PBEsol run on rhombohedral TlAlSSe(112̄0) surface in #160, 5.5 Å slab finished: computed smallest direct gap = 2.206 eV
MACE-MPA-0 (machine-learned potential) run on anatase hafnium(IV) oxide in #141, neutral missing O atom, 30-site supercell, μ_Hf at the Hf-rich limit finished: energy of formation = 0.30 eV
LDA run on 6R-plumbous iodide in #166, two-dimensional (2D) nanosheet, thickness 1 layer finished: hole conductivity effective mass (directional harmonic mean) = 1.107 m_e
PBE+D3(BJ) run on SnNbVS6 in Cm, sheet, 1 layer finished: mean NN distance = 2.428 Å, vertical height h between the lowest and highest atoms = 3.045 Å, lattice parameter a = 3.411 Å, lattice constant b = 18.20 Å
PBEsol run on orthorhombic Ti₃CN₂ in #71, neutral missing C atom, 30-atom simulation cell finished: mean radial shift ⟨Δr⟩ of the defect's first neighbours (negative if inward) = 0.101 Å, maximum host-atom displacement = 0.114 Å
SevenNet-l3i5+D3(BJ) (machine-learned potential) run on monoclinic LiBiCl₄ in #12, two-dimensional (2D) nanosheet, thickness 1 layer finished: cleavage energy = 0.17 J m⁻²
PBEsol run on orthorhombic Ni₂Pt₄Si₃ in #38 finished: density of states within about 0.4 eV of the Fermi energy = 0.290 states/eV per atom
PBEsol run on hexagonal trilithium nitride (Li₃N) in #191, neutral missing Li atom (6-fold site), 32-atom simulation cell (remark: doubtful) finished: computed largest gap near E_F = 1.008 eV [experimental value: undoped Li3N (hexagonal alpha-Li3N, P6/mmm): band gap 2.18 eV (single crystal, optical measurement)]
PBEsol run on ZrRuN2 in R-3m, (11-20) surface, 8.2 Å film finished: work function φ = 4.04 eV
r2SCAN run on orthorhombic Li₉BiSb₂ in #71 finished: atomic volume = 17.9 Å^3/atom
RPBE run on ScInGaN3 in P3m1, (11-20) surface, 6.3 Å film (remark: doubtful: it includes the strain energy of another functional's geometry) finished: surface formation energy = 1.57 J m⁻²
PBEsol run on orthorhombic HfZrPdPtSi₂(0 1 0) surface in #26, 15.1 Å slab finished: work function φ = 3.67 eV
HSE06 run on ZrTiO4 in I-4m2 finished: computed smallest direct gap = 4.000 eV [experimental value: ZrTiO4 (alloy, Pbcn): band gap 3.65 eV (diffuse reflectance at room temperature)]
PBE run on H₃OCl, two-dimensional (2D) nanosheet finished: VBM depth below vacuum = 7.93 eV
HSE06@PBE run on tetragonal yttrium orthotantalate (YTaO₄) in #119, (1 0 0) slab, 6.0 Å slab finished: computed smallest direct gap = 3.735 eV [experimental value: bulk YTaO4 (C2/c): band gap 5.0 eV (transmittance)]
r2SCAN run on hexagonal NiFe(112̄0) surface in #187, 4.9 Å slab (remark: doubtful: it includes the strain energy of another functional's geometry) finished: surface formation energy = 2.23 J m⁻²